First-principles data

Q: What does PBEsol give for ZrTa3AlSn [Aem2] (1 + 1 superlattice)?
A: The average DOS within approximately ±0.4 eV of the Fermi level is 0.640 states/eV per atom.

Task: estimate the PET-OMat-S (machine-learned potential) result for a 2D sheet of iron chloride FeCl₂ (remark: doubtful: it includes the strain energy of another functional's geometry).
Answer: ΔHf -0.9 eV/atom

Q: What does PBEsol give for intermetallic Ba₂Ag₂In [Immm]?
A: The ΔHf is -0.3 eV/atom.

Task: estimate the r2SCAN result for the manganese cobalt silicide MnCoSi [Pnma].
Answer: cell volume per atom 12 Å³/atom
Experiment gives it a volume of 12.27 Å³/atom (diffraction).

Q: What does LAK give for the tantalum vanadium silicide TaVSi₄ [P4/mmm] (superlattice with 1/1 periodicity)?
A: The average DOS within approximately ±0.4 eV of the Fermi level is 0.312 states/eV per atom.

Task: estimate the PBEsol result for the iron rubidium selenide Fe₂RbSe₂ [I4/mmm].
Answer: ΔHf -0.5 eV/atom

Q: What does SevenNet-l3i5+D3(BJ) (machine-learned potential) give for TlKCdO2 [I4mm] (remark: doubtful: it relaxed to a cell whose proportions differ from the given one's by over 8%)?
A: The highest Γ-point phonon frequency of the simulation cell is 577.1 cm⁻¹.

Task: estimate the PET-OMat-S (machine-learned potential) result for CaGe₄Ni₂Sn₂Sr [Amm2] (superlattice with 1/1 periodicity).
Answer: bulk elastic modulus 69 GPa

Task: estimate the PET-OMat-S (machine-learned potential) result for the cobalt boride CoB [Pnma].
Answer: ΔHf -0.4 eV/atom

Q: What does LDA give for the gallium niobium oxide GaNbO₄ [P2/c]?
A: The directionally averaged hole effective mass (harmonic mean) is 2.082 m_e.

Task: estimate the PET-OMat-S (machine-learned potential) result for Cd₃Mg₃SSeTe₄ [Cm] (superlattice with 1/1 periodicity).
Answer: cell volume per atom 32 Å³/atom

Task: estimate the r2SCAN result for Ta4W2TiAl [P4/mmm] (2 + 2 superlattice).
Answer: calculated density 14.24 g cm⁻³, average nearest-neighbor distance ⟨dNN⟩ 2.791 Å, a-axis length 3.290 Å, c-axis length 25.13 Å, mean bond length at the Al site for 14-fold coordination 2.973 Å and mean bond length at the Ti site for 14-fold coordination 3.044 Å